DFT results

[hybrid DFT (HSE06)] Nb₂Pd₉Sb (P4/mmm, tetragonal), Cᵢ (q = 0) center, 24-atom host supercell: near-Fermi-level density of states (DOS, window half-width ≈ 0.4 eV) = 0.425 states/eV per atom
[r²SCAN+SOC] Pd5CdP (P4/mmm), Se substituting for P, 1 in 4: near-Fermi-level density of states (DOS, window half-width ≈ 0.4 eV) = 0.332 states/eV per atom
[DFT-PBEsol] BaVAsO6 (P312), neutral O vacancy, 27-atom cell: net spin magnetization integrated over the cell = 1.925 Bohr magnetons, highest spin moment of any atom = 0.496 Bohr magnetons
[r²SCAN-L] Ru₂NiPtAl₄ (Cmmm, orthorhombic): near-Fermi-level density of states (DOS, window half-width ≈ 0.4 eV) = 0.239 states/eV per atom
[DFT (r2SCAN)] wolframite-type NiMoO₄ (P2/c, monoclinic) (remark: not the ground state): highest spin moment of any atom = 1.649 Bohr magnetons [experiment: NiMoO4 (C2/m): ordered moment = 1.62 μB (for Ni, 1.5 K, neutron powder diffraction)]
[DFT (r2SCAN)] InSb-IV (Cmcm), S substituting for Sb (6-fold site), 1 in 12: substitutional energy = -0.92 eV
[DFT-PBEsol] HfRh3Ge2 (P63/mmc), (10-10) surface, 7.3 Å film: near-Fermi-level density of states (DOS, window half-width ≈ 0.2 eV) = 0.609 states/eV per atom
[SG4] HfNbTi₃C₅ (R3m, rhombohedral), Hᵢ (q = 0) center, 40-atom simulation cell, with respect to the elemental phases (remark: doubtful: it includes the strain energy of another functional's geometry): formation energy = 0.62 eV
[DFT-PBEsol] RuIr₅ (P4/mmm, tetragonal), (110)-oriented surface, d_slab = 7.6 Å: near-Fermi-level density of states (DOS, window half-width ≈ 0.2 eV) = 1.303 states/eV per atom
[hybrid DFT (HSE06)] NaBa2Ta3O9 (P-3m1): near-Fermi-level density of states (DOS, window half-width ≈ 0.4 eV) = 0.170 states/eV per atom
[r²SCAN+SOC] CdSn3Se4 (P4/mmm), (110) surface, 14.7 Å film: work function φ = 3.99 eV
[PET-OMat-S (machine-learned potential)] rock salt InN (Fm-3m, cubic), Cd_{In} center, on 1 of 16 sublattice sites: substitutional energy = 1.11 eV
[r²SCAN+D3(BJ)-ATM] BaMo₃Se₃ (P6₃/m, hexagonal), (10-10)-oriented surface, d_slab = 7.7 Å: near-Fermi-level density of states (DOS, window half-width ≈ 0.2 eV) = 0.309 states/eV per atom
[MS-B86bl] CaY2ZrP4 (P2/m), Ti substituting for Zr, 1 in 4 (remark: doubtful: it includes the strain energy of another functional's geometry): substitutional energy = 1.28 eV
[r²SCAN+D3(BJ)] RhSbS₃ (P2₁/m, monoclinic), 2D sheet, thickness of 2 layers: ionization potential = 5.07 eV
[hybrid DFT (HSE06)] ordered Sr₂Mg₀.₅Zn₀.₅Sb₀.₅As₁.₅ (Cm, monoclinic): theoretical E_g = 1.09 eV
[hybrid DFT (HSE06)] pyrochlore Y₂V₂O₇, Sc_{V} center, on 1 of 8 sublattice sites: near-Fermi-level density of states (DOS, window half-width ≈ 0.4 eV) = 0.003 states/eV per atom, net spin magnetization integrated over the cell = 6 Bohr magnetons, highest spin moment of any atom = 0.882 Bohr magnetons
[hybrid DFT (HSE06)] CdSiN₂ (I-42d, tetragonal), (110)-oriented surface, d_slab = 6.7 Å: ⟨d_NN⟩ = 1.807 Å, film thickness (nucleus to nucleus) = 5.784 Å, separation of the closest pair of atoms = 1.642 Å
[HSEsol] SrBiO₂Br (P2₁/m, monoclinic), (110)-oriented surface, d_slab = 10.8 Å: theoretical E_g = 4.22 eV
[TM] Cu2TeBr6 (R-3): theoretical min. direct gap = 1.493 eV
[r²SCAN+rVV10+SOC] Zr₂RuGe₂ (P4/mbm, tetragonal), V_{Ge} (q = 0) center, 30-atom host supercell: near-Fermi-level density of states (DOS, window half-width ≈ 0.4 eV) = 0.504 states/eV per atom
[HISS] Co₄Ni₅ (I4/mmm, tetragonal): near-Fermi-level density of states (DOS, window half-width ≈ 0.2 eV) = 0.234 states/eV per atom, near-E_F spin polarization = -21.60 %, highest spin moment of any atom = 1.910 Bohr magnetons
[DFT (r2SCAN)] Sr3MgIn2 (P4/mmm), (110) surface, 5.7 Å film: work function φ = 2.60 eV
[r²SCAN+D3(BJ)-ATM] Ti2AlC (R3m), (11-20) surface, 4.5 Å film: work function φ = 3.57 eV